Calculated properties

Task: estimate the r2SCAN result for IrCaSi3 in No. 107.
Answer: calculated density 6.08 g cm⁻³, formation energy ΔEcp relative to the most competing phases -3 meV per atom, atomisation energy per atom 5.30 eV per atom and total density of states (TDOS) at EF 0.37 per eV per atom

Q: What does r2SCAN give for L12 AlPt3?
A: The formation energy per atom is -0.72 eV per atom.
Measurements on AlPt3 (P4/mbm) find a formation enthalpy of -280 kJ/mol (quoted from the de Boer 1988 and Pretorius 1991 compilations).

Task: estimate the r2SCAN result for Sc5AsTe5 in No. 12.
Answer: formation energy per atom -1.44 eV per atom

Q: What does HSE06 with spin-orbit coupling where it matters, at 300 K give for GaZn2O2N in No. 186?
A: The HSE06 electron DOS mass is 0.23 m_e.